Computed values

intermetallic Ta2Ru3IrAl2 in P4mm, tetragonal by DFT-PBEsol (remark: without LO-TO splitting) => highest phonon wavenumber at q = 0 (without LO–TO splitting) 358 cm^-1
intermetallic LaZr2Ir2 in I4/mmm, tetragonal, at p = 2 GPa by PET-MAD-S 1.6 (machine-learned potential) => mean atomic volume 22.4 Å3/atom
potassium lithium fluoride K2LiF3 in C2/c, monoclinic by DFT (r2SCAN) (remark: doubtful) => hole conductivity effective mass (directional harmonic mean) 2.603 m_e
MgMnNi4Au2N2 in I4/mmm, tetragonal, ε_biax = -2% in the (100) plane by DFT (r2SCAN) (remark: not the ground state) => unit cell dimension c 7.874 Å, crystal density 10.63 g cm⁻³, mean nearest-neighbor separation 2.066 Å, distance from nitrogen to the closest atom in its first coordination shell 1.885 Å, maximum distance from N to its first-shell neighbors 2.051 Å, lattice strain perpendicular to the (100) planes 1.917 %
HgSnSe in Cmme, +2% biaxial strain in the (001) plane by hybrid DFT (HSE06) => computed bandgap 0.00 eV
Mg2Cd3Se3S2 in Cm, monoclinic by PET-OMat-S (machine-learned potential) => aggregate shear-wave velocity V_S 1.979 km s⁻¹, Debye temperature from elastic constants 220.5 K
AlB2P2As in Imm2, orthorhombic, at p = 2.5 GPa by DFT-PBEsol (remark: without LO-TO splitting) => highest phonon wavenumber at q = 0 (without LO–TO splitting) 704 cm^-1
Co2Pt8ZnCd in I4/mmm, at 5 GPa by hybrid DFT (HSE06) => net magnetic moment μ 0.46 μB per atom
antiperovskite Ca3SnO, ε_biax = +2.25% in the (110) plane by r2SCAN0 => mean atomic volume 23.1 Å3/atom [experiment: unstrained Ca3SnO (Pm-3m): volume 22.59 Å³/atom (diffraction)]
barium cadmium sulfide BaCd2S3 in Immm, orthorhombic by DFT-PBEsol (remark: doubtful) => orientationally averaged electronic relative permittivity ε_r,∞ 7.985, directionally averaged long-wavelength refractive index 2.826
CdBi2Te2Se2 in C2, monoclinic by DFT-PBEsol (remark: without LO-TO splitting) => highest phonon wavenumber at q = 0 (without LO–TO splitting) 138 cm^-1
CsKBrI in R3m, -1% uniaxial strain along [0001] by MS2 => strain-induced change in total energy 0.172 meV/atom, σ (uniaxial, tension positive) -0.096 GPa
Mg2SSe in P-4m2, tetragonal, uniaxial [001] strain of -2.4% by DFT (r2SCAN) => cell parameter a 4.140 Å, unit cell dimension c 5.648 Å, crystal density 2.738 g cm⁻³, mean nearest-neighbor separation 2.485 Å, distance from sulfur to the closest atom in its first coordination shell 2.464 Å, maximum distance from S to its first-shell neighbors 2.464 Å
intermetallic ZrIrZnIn in F-43m, cubic, uniaxial [110] strain of +2% by PET-OMat-S (machine-learned potential) (remark: without LO-TO splitting) => highest phonon wavenumber at q = 0 (without LO–TO splitting) 192 cm^-1
Sr2CN2F2 in P-3m1, trigonal, uniaxial [1-100] strain of +0.5% by hybrid DFT (HSE06) => mean atomic volume 17.0 Å3/atom
vanadium zinc copper carbide V4ZnCuC2 in P-6m2, hexagonal by DFT (r2SCAN) => E_f -0.37 eV/atom